Relaxed structures from a DFT study of interstitial Ar in ZnSe (F-43m)

They can include metastable forms and reference structures, such as a clean host or a free molecule. Learned potentials proposed many of the starting structures, and made any amorphous part.

A periodic cell (ArSe64Zn64, charge +2), relaxed in r2SCAN:
129
Lattice="-11.333 0 11.333 0 11.333 11.333 -11.333 11.333 0" pbc="T T T"
Zn -8.503 11.327 2.835
Se -7.088 7.074 4.206
Se -9.937 9.905 4.22
Se -12.782 12.739 4.199
Ar -3.606 5.185 4.32
Se -5.41 3.003 4.477
Zn -8.523 8.518 5.636
Zn -11.336 11.327 5.636
Zn -11.318 5.676 5.664
Zn -14.139 8.497 5.662
Zn -8.629 2.866 5.833
Zn -14.228 13.779 5.817
Zn -16.954 11.133 5.871
Zn -6.072 5.882 6.008
Se -7.081 9.912 7.04
Se -9.934 12.76 7.03
Se -12.868 15.533 6.957
Se -9.899 7.085 7.081
Se -4.25 7.081 7.055
Se -12.732 9.916 7.082
Se -7.181 4.215 7.274
Se -15.636 12.585 7.315
Zn -8.513 11.338 8.428
Zn -11.391 14.175 8.408
Zn -11.347 2.855 8.521
Zn -14.121 5.703 8.457
Zn -16.967 8.46 8.535
Zn -11.293 8.527 8.491
Zn -5.671 8.513 8.472
Zn -0.003 8.488 8.493
Zn -14.185 16.958 8.479
Zn -8.569 5.724 8.614
Zn -14.081 11.244 8.621
Zn -19.85 11.3 8.566
Zn -17.015 14.137 8.64
Se -4.21 9.878 9.843
Se -7.081 12.749 9.832
Se -9.976 15.596 9.816
Se -12.717 7.107 9.906
Se -7.056 7.111 9.928
Se -9.88 9.944 9.901
Se -12.712 12.771 9.924
Se -15.573 15.584 9.948
Se -12.763 18.384 9.874
Se -9.924 4.237 9.956
Se -15.594 9.899 9.954
Se -18.453 12.713 9.985
Zn -5.664 11.288 11.163
Zn -8.552 14.165 11.156
Zn -11.271 5.715 11.306
Zn -14.108 8.567 11.293
Zn -8.454 8.552 11.313
Zn -11.267 11.379 11.314
Zn -14.148 14.16 11.345
Zn -16.999 17.007 11.35
Zn -11.344 16.991 11.302
Zn -14.167 19.799 11.302
Zn -8.508 19.808 11.343
Zn -11.341 22.646 11.347
Zn -17.002 11.322 11.378
Zn -19.844 14.163 11.382
Se -4.145 12.646 12.525
Se -7.175 15.659 12.54
Se -12.708 4.255 12.697
Se -15.572 7.136 12.678
Se -9.861 7.138 12.733
Se -12.685 9.969 12.73
Se -7.002 9.95 12.717
Se -15.575 12.751 12.749
Se -9.863 12.815 12.725
Se -12.732 15.583 12.75
Se -9.925 18.38 12.739
Se -12.766 21.214 12.731
Se -18.428 9.889 12.759
Se -21.274 12.735 12.764
Se -18.41 15.584 12.754
Se -15.573 18.418 12.752
Zn -5.605 14.2 13.475
Zn -13.574 6.259 13.643
Zn -8.427 11.384 14.014
Zn -8.474 5.693 14.148
Zn -11.111 8.717 14.129
Zn -14.131 11.362 14.143
Zn -11.343 19.807 14.144
Zn -14.178 22.626 14.145
Zn -16.961 8.538 14.164
Zn -22.638 14.191 14.174
Zn -16.988 14.172 14.165
Zn -11.323 14.185 14.166
Zn -14.157 16.997 14.16
Zn -8.517 16.969 14.16
Zn -16.973 19.831 14.17
Se -12.531 7.299 15.538
Se -15.562 9.945 15.559
Se -9.739 10.077 15.608
Se -18.414 12.747 15.561
Se -12.723 12.762 15.572
Se -21.23 15.598 15.559
Se -15.571 15.586 15.574
Se -9.887 15.559 15.6
Se -18.399 18.428 15.573
Se -12.739 18.404 15.581
Se -15.584 21.254 15.599
Se -7.102 12.661 15.916
Zn -11.34 5.643 16.956
Zn -14.157 8.548 16.958
Zn -16.999 11.35 16.981
Zn -11.327 11.364 16.992
Zn -19.821 14.168 16.973
Zn -14.152 14.181 16.983
Zn -16.979 17.007 16.984
Zn -19.824 19.8 16.999
Se -12.722 9.909 18.387
Se -15.561 12.75 18.385
Se -18.411 15.594 18.382
Se -12.725 15.585 18.404
Se -21.28 18.404 18.382
Se -15.568 18.427 18.404
Se -9.959 12.711 18.503
Se -18.467 21.153 18.516
Zn -14.144 11.337 19.786
Zn -16.99 14.172 19.769
Zn -19.839 17.001 19.783
Se -12.72 12.724 21.222
Se -15.56 15.6 21.176
Se -18.441 18.416 21.222
Se -21.273 21.21 21.278
Zn -14.116 14.203 22.53
Zn -16.961 17.037 22.541

A periodic cell (ArSe27Zn27, charge +1, net moment 1 μB), relaxed in HSE06:
55
Lattice="-8.4998 0 8.4998 0 8.4998 8.4998 -8.4998 8.4998 0" pbc="T T T"
Zn -5.714 5.661 0.075
Zn -0.246 0.19 0.245
Zn -2.801 0.248 2.802
Zn -5.67 2.82 2.897
Zn -2.868 5.661 2.871
Zn -5.712 8.49 2.886
Se -4.286 4.241 4.289
Se -7.115 7.039 4.27
Se -9.885 9.967 4.298
Zn -11.12 5.523 5.6
Zn -2.901 2.819 5.673
Zn -5.706 5.653 5.706
Zn -0.074 5.661 5.719
Zn -8.502 8.48 5.68
Zn -2.885 8.49 5.711
Zn -6.393 0.492 6.394
Se -7.107 4.203 7.112
Se -9.921 7.044 7.069
Se -4.266 7.038 7.116
Se -12.78 9.841 7.117
Se -7.069 9.89 7.073
Se -9.928 12.653 7.091
Zn -11.406 2.95 8.498
Zn -8.516 5.655 8.52
Zn -11.365 8.402 8.529
Zn -5.677 8.479 8.502
Zn -14.204 11.277 8.508
Zn -8.506 11.251 8.507
Zn -11.344 14.088 8.461
Se -12.689 12.555 9.824
Se -9.945 4.27 9.949
Se -7.065 7.045 9.926
Se -9.897 9.791 9.901
Se -4.292 9.967 9.883
Se -7.09 12.655 9.93
Se -12.801 7.064 9.972
Se -15.628 9.955 10.016
Se -9.959 15.478 9.961
Zn -14.097 14.019 11.118
Zn -11.314 11.197 11.317
Zn -8.461 14.09 11.345
Zn -8.5 2.945 11.408
Zn -8.524 8.405 11.369
Se -11.998 15.079 12.002
Se -9.821 12.558 12.693
Se -9.966 7.063 12.804
Se -7.115 9.849 12.783
Se -12.776 9.894 12.779
Se -15.541 12.836 12.774
Ar -13.913 15.438 13.889
Zn -8.507 11.282 14.207
Zn -14.174 11.353 14.172
Se -12.773 12.837 15.54
Se -10.015 9.958 15.629
Se -15.953 15.571 15.96

A periodic cell (ArSe27Zn27, charge +2), relaxed in DD-RSH-CAM:
55
Lattice="-8.4998 0 8.4998 0 8.4998 8.4998 -8.4998 8.4998 0" pbc="T T T"
Zn -5.691 5.663 0.053
Zn -0.311 0.129 0.309
Zn -2.912 0.661 2.912
Zn -5.717 2.844 2.915
Zn -2.877 5.656 2.88
Zn -5.723 8.451 2.897
Se -4.296 4.235 4.297
Se -7.133 7.011 4.287
Se -9.812 10.073 4.361
Zn -11.032 5.525 5.624
Zn -2.92 2.844 5.72
Zn -5.721 5.626 5.723
Zn -0.054 5.664 5.695
Zn -8.482 8.483 5.686
Zn -2.895 8.452 5.723
Zn -6.378 0.422 6.378
Se -7.128 4.188 7.134
Se -4.281 7.01 7.135
Se -9.923 7.088 7.072
Se -12.795 9.831 7.119
Se -7.053 9.916 7.056
Se -9.892 12.65 7.081
Zn -11.426 13.954 8.394
Zn -11.384 3.008 8.457
Zn -8.515 5.68 8.518
Zn -11.389 8.409 8.546
Zn -5.683 8.483 8.48
Zn -14.259 11.226 8.525
Zn -8.51 11.229 8.51
Se -4.354 10.075 9.808
Se -9.939 4.297 9.944
Se -7.069 7.091 9.925
Se -9.903 9.787 9.905
Se -12.723 12.499 9.857
Se -7.079 12.651 9.892
Se -12.807 7.052 9.976
Se -15.671 9.9 10.043
Se -10.062 15.235 10.071
Zn -5.631 5.521 11.032
Zn -11.338 11.13 11.339
Zn -8.459 3.003 11.388
Zn -8.544 8.412 11.391
Zn -8.388 13.953 11.43
Se -11.748 15.318 11.749
Se -9.851 12.498 12.723
Se -9.971 7.054 12.809
Se -7.116 9.835 12.796
Se -12.796 9.852 12.797
Se -15.491 12.882 12.757
Ar -13.713 15.471 13.708
Zn -14.154 11.363 14.155
Zn -8.521 11.23 14.261
Se -12.754 12.885 15.489
Se -10.039 9.903 15.67
Se -15.964 15.549 15.969

A periodic cell (ArSe27Zn27, charge +1, net moment 1 μB), relaxed in DD-RSH-CAM:
55
Lattice="-8.4998 0 8.4998 0 8.4998 8.4998 -8.4998 8.4998 0" pbc="T T T"
Zn -5.716 5.663 0.071
Zn -0.257 0.192 0.256
Zn -2.799 0.259 2.8
Zn -5.673 2.819 2.898
Zn -2.868 5.661 2.871
Zn -5.712 8.489 2.886
Se -4.287 4.244 4.289
Se -7.116 7.04 4.27
Se -9.879 9.972 4.303
Zn -2.902 2.818 5.676
Zn -5.707 5.653 5.707
Zn -0.071 5.662 5.721
Zn -8.502 8.479 5.682
Zn -2.884 8.489 5.711
Zn -6.399 0.477 6.399
Se -7.108 4.199 7.113
Se -9.924 7.046 7.069
Se -4.266 7.039 7.117
Se -12.777 9.828 7.105
Se -7.068 9.891 7.071
Se -9.925 12.653 7.089
Zn -11.409 2.954 8.493
Zn -8.516 5.657 8.52
Zn -11.366 8.401 8.529
Zn -5.679 8.478 8.501
Zn -8.506 11.249 8.507
Zn -14.194 11.273 8.504
Zn -11.342 14.088 8.46
Se -12.683 12.554 9.823
Se -9.944 4.269 9.948
Se -7.064 7.046 9.929
Se -9.895 9.789 9.899
Se -4.297 9.973 9.877
Se -7.088 12.655 9.926
Se -12.803 7.064 9.972
Se -15.624 9.96 10.014
Se -9.97 15.476 9.972
Zn -14.096 14.018 11.121
Zn -11.314 11.191 11.317
Zn -8.46 14.089 11.343
Zn -8.495 2.95 11.411
Zn -8.524 8.403 11.37
Se -11.999 15.085 12.003
Se -9.821 12.557 12.686
Se -9.966 7.063 12.805
Se -7.103 9.837 12.78
Se -12.779 9.895 12.781
Se -15.536 12.846 12.777
Ar -13.914 15.438 13.89
Zn -11.123 14.023 14.098
Zn -8.503 11.278 14.197
Zn -14.175 11.354 14.173
Se -12.777 12.847 15.534
Se -10.013 9.963 15.625
Se -15.968 15.563 15.975

A periodic cell (ArSe27Zn27), relaxed in DD-RSH-CAM:
55
Lattice="-8.4998 0 8.4998 0 8.4998 8.4998 -8.4998 8.4998 0" pbc="T T T"
Zn -0.001 0.002 0.002
Zn -2.822 2.819 0.026
Zn -5.681 5.679 0.029
Zn -2.816 0.029 2.82
Zn -5.666 2.837 2.836
Zn -0.024 2.819 2.823
Zn -8.473 5.679 2.82
Zn -5.678 8.476 2.823
Se -4.25 4.248 4.252
Se -7.08 7.076 4.253
Se -9.918 9.915 4.257
Zn -8.502 8.497 5.635
Zn -5.683 0.03 5.685
Zn -8.477 2.821 5.68
Zn -2.836 2.838 5.667
Zn -5.667 5.669 5.669
Zn -0.028 5.681 5.684
Zn -11.252 5.757 5.75
Zn -2.823 8.478 5.679
Zn -5.756 11.249 5.758
Se -7.079 4.245 7.082
Se -9.869 7.12 7.134
Se -4.25 7.075 7.084
Se -12.747 9.915 7.083
Se -7.129 9.861 7.132
Se -9.916 12.741 7.083
Zn -5.678 2.821 8.478
Zn -8.499 5.627 8.502
Zn -2.818 5.679 8.474
Zn -11.368 8.499 8.5
Zn -5.631 8.498 8.502
Zn -8.5 11.361 8.502
Se -12.747 12.747 9.802
Se -9.919 4.245 9.922
Se -12.747 7.076 9.92
Se -7.128 7.121 9.871
Se -15.582 9.91 9.918
Se -9.87 9.86 9.874
Se -4.252 9.913 9.923
Se -7.081 12.741 9.92
Se -9.914 15.578 9.917
Zn -11.246 11.256 11.237
Zn -11.333 5.669 11.334
Zn -5.751 5.761 11.262
Zn -8.498 8.499 11.37
Se -12.748 9.8 12.749
Se -9.8 12.744 12.746
Se -9.919 7.077 12.751
Se -7.08 9.916 12.75
Se -15.701 12.741 12.761
Ar -12.75 12.752 12.752
Se -12.747 15.703 12.755
Se -9.915 9.91 15.585
Se -15.584 15.58 15.588
Se -12.753 12.743 15.704

A periodic cell (ArSe27Zn27, charge +2), relaxed in HSE06 with forces of up to 0.18 eV/Å left:
55
Lattice="-8.4998 0 8.4998 0 8.4998 8.4998 -8.4998 8.4998 0" pbc="T T T"
Zn -5.689 5.662 0.062
Zn -0.289 0.123 0.288
Zn -2.917 0.641 2.916
Zn -5.711 2.849 2.916
Zn -8.39 5.461 2.929
Zn -2.873 5.657 2.875
Zn -5.723 8.454 2.895
Se -4.294 4.242 4.296
Se -7.127 7.012 4.287
Se -9.82 10.07 4.356
Zn -11.017 5.512 5.645
Zn -2.92 2.849 5.715
Zn -5.722 5.626 5.724
Zn -0.063 5.662 5.693
Zn -8.481 8.483 5.684
Zn -2.893 8.456 5.722
Zn -6.368 0.44 6.367
Se -7.132 4.189 7.136
Se -4.28 7.012 7.129
Se -9.917 7.09 7.079
Se -12.795 9.844 7.133
Se -7.056 9.911 7.06
Se -9.899 12.651 7.084
Zn -11.426 13.961 8.395
Zn -11.386 3.006 8.46
Zn -8.518 5.676 8.521
Zn -11.389 8.412 8.55
Zn -5.681 8.482 8.48
Zn -14.266 11.233 8.529
Zn -8.51 11.233 8.509
Se -4.35 10.071 9.816
Se -9.938 4.291 9.943
Se -7.076 7.093 9.921
Se -9.904 9.793 9.906
Se -12.722 12.504 9.857
Se -7.082 12.651 9.898
Se -12.806 7.054 9.979
Se -15.675 9.901 10.043
Se -10.055 15.237 10.063
Zn -5.652 5.508 11.016
Zn -11.339 11.136 11.341
Zn -8.462 3.001 11.39
Zn -8.549 8.415 11.391
Se -11.743 15.295 11.744
Se -9.85 12.504 12.723
Se -9.975 7.054 12.808
Se -12.794 9.85 12.796
Se -7.129 9.848 12.795
Se -15.497 12.872 12.764
Ar -13.707 15.463 13.7
Zn -14.156 11.358 14.155
Zn -8.525 11.235 14.267
Se -12.761 12.873 15.495
Se -10.04 9.904 15.676
Se -15.941 15.55 15.947

A periodic cell (ArSe27Zn27, charge +1, atomic moments summing to 0.8 μB), relaxed in HSE06:
55
Lattice="-8.4998 0 8.4998 0 8.4998 8.4998 -8.4998 8.4998 0" pbc="T T T"
Zn -5.713 5.661 0.074
Zn -0.246 0.189 0.245
Zn -2.801 0.248 2.802
Zn -5.67 2.82 2.897
Zn -2.868 5.661 2.87
Zn -5.712 8.49 2.886
Se -4.287 4.242 4.289
Se -7.115 7.04 4.271
Se -9.884 9.966 4.299
Zn -11.119 5.523 5.6
Zn -2.901 2.82 5.673
Zn -5.706 5.653 5.706
Zn -0.074 5.66 5.718
Zn -8.502 8.48 5.681
Zn -2.885 8.49 5.711
Zn -6.393 0.494 6.394
Se -7.107 4.203 7.113
Se -9.921 7.044 7.07
Se -4.266 7.038 7.116
Se -12.78 9.842 7.118
Se -7.069 9.89 7.073
Se -9.928 12.653 7.091
Zn -11.406 2.949 8.498
Zn -8.517 5.655 8.52
Zn -11.366 8.402 8.529
Zn -5.678 8.479 8.502
Zn -14.205 11.278 8.509
Zn -8.506 11.251 8.507
Zn -11.344 14.088 8.46
Se -12.688 12.555 9.823
Se -9.945 4.269 9.95
Se -7.065 7.045 9.926
Se -9.897 9.791 9.901
Se -4.292 9.967 9.883
Se -7.09 12.655 9.93
Se -12.801 7.063 9.972
Se -15.628 9.955 10.016
Se -9.96 15.478 9.962
Zn -5.598 5.519 11.117
Zn -11.314 11.196 11.317
Zn -8.46 14.09 11.345
Zn -8.499 2.945 11.408
Zn -8.524 8.405 11.369
Se -11.998 15.078 12.002
Se -9.82 12.558 12.692
Se -9.966 7.063 12.804
Se -12.777 9.895 12.779
Se -7.116 9.851 12.783
Se -15.54 12.836 12.773
Ar -13.912 15.438 13.888
Zn -8.508 11.283 14.208
Zn -14.174 11.353 14.172
Se -12.773 12.837 15.539
Se -10.015 9.957 15.629
Se -15.952 15.571 15.959

A periodic cell (ArSe27Zn27), relaxed in HSE06:
55
Lattice="-8.4998 0 8.4998 0 8.4998 8.4998 -8.4998 8.4998 0" pbc="T T T"
Zn 0 0.002 0.001
Zn -2.823 2.822 0.025
Zn -5.679 5.677 0.026
Zn -2.82 0.027 2.822
Zn -5.665 2.837 2.836
Zn -0.022 2.822 2.826
Zn -8.474 5.677 2.823
Zn -5.677 8.479 2.825
Se -4.249 4.248 4.252
Se -7.081 7.076 4.252
Se -9.92 9.915 4.252
Zn -8.502 8.499 5.63
Zn -5.679 0.031 5.684
Zn -8.479 2.822 5.678
Zn -2.834 2.838 5.665
Zn -5.667 5.67 5.668
Zn -0.026 5.677 5.684
Zn -2.823 8.48 5.676
Zn -11.243 5.765 5.758
Zn -5.768 11.238 5.768
Se -7.08 4.243 7.081
Se -9.861 7.127 7.14
Se -4.247 7.075 7.082
Se -12.747 9.918 7.083
Se -7.135 9.851 7.14
Se -9.92 12.743 7.085
Zn -5.678 2.823 8.479
Zn -8.5 5.624 8.502
Zn -2.821 5.678 8.477
Zn -11.371 8.499 8.5
Zn -5.627 8.498 8.504
Zn -8.499 11.366 8.5
Se -12.745 12.743 9.802
Se -9.918 4.243 9.924
Se -12.75 7.075 9.921
Se -7.138 7.128 9.867
Se -15.583 9.91 9.919
Se -9.863 9.855 9.865
Se -4.249 9.915 9.924
Se -7.08 12.743 9.921
Se -9.913 15.579 9.918
Zn -11.237 11.246 11.228
Zn -11.332 5.67 11.333
Zn -5.761 5.772 11.254
Zn -8.5 8.502 11.373
Se -9.801 12.744 12.746
Se -9.917 7.074 12.753
Se -12.75 9.802 12.751
Se -7.079 9.916 12.752
Se -15.697 12.742 12.759
Ar -12.749 12.754 12.753
Se -12.749 15.702 12.756
Se -9.916 9.91 15.586
Se -15.583 15.579 15.587
Se -12.754 12.74 15.703

A periodic cell (ArSe27Zn27, charge +1, atomic moments summing to 0.8 μB), relaxed in DD-RSH-CAM with forces of up to 0.11 eV/Å left:
55
Lattice="-8.4998 0 8.4998 0 8.4998 8.4998 -8.4998 8.4998 0" pbc="T T T"
Zn -0.178 0.153 0.311
Zn -2.846 0.29 2.83
Zn -2.846 5.654 2.838
Zn -5.675 8.486 2.841
Zn -0.011 2.965 2.968
Se -4.28 4.208 4.259
Se -7.111 7.045 4.255
Se -9.894 9.942 4.31
Zn -2.852 2.831 5.666
Zn -5.679 5.654 5.665
Zn -0.026 5.659 5.681
Zn -8.504 8.476 5.673
Zn -2.846 8.489 5.672
Zn -5.674 11.309 5.673
Zn -6.323 0.454 6.439
Se -7.108 4.205 7.091
Se -9.945 7.034 7.073
Se -4.275 7.042 7.092
Se -12.761 9.858 7.11
Se -7.106 9.878 7.087
Se -9.943 12.692 7.093
Zn -5.684 2.816 8.497
Zn -2.846 5.648 8.491
Zn -8.512 5.653 8.504
Zn -11.338 8.475 8.509
Zn -5.681 8.478 8.496
Zn -8.508 11.312 8.505
Zn -2.845 11.331 8.495
Zn -5.678 14.15 8.516
Se -12.727 12.601 9.829
Se -9.942 4.219 9.934
Se -12.781 7.049 9.925
Se -7.091 7.036 9.929
Se -9.922 9.851 9.919
Se -4.325 9.94 9.874
Se -7.109 12.69 9.932
Se -15.611 9.979 10.035
Se -10.014 15.517 10.004
Zn -5.666 5.512 11.163
Zn -8.511 8.477 11.344
Zn -11.342 11.302 11.331
Zn -5.681 11.325 11.344
Zn -8.496 14.147 11.338
Se -12.06 15.102 12.051
Se -9.841 12.593 12.712
Se -9.942 7.043 12.767
Se -7.082 9.823 12.813
Se -12.771 9.881 12.762
Se -15.543 12.786 12.803
Ar -13.986 15.328 13.909
Zn -8.502 11.311 14.173
Zn -11.175 14.004 14.16
Se -9.951 9.884 15.622
Se -12.766 12.738 15.569
Se -15.966 15.536 15.986
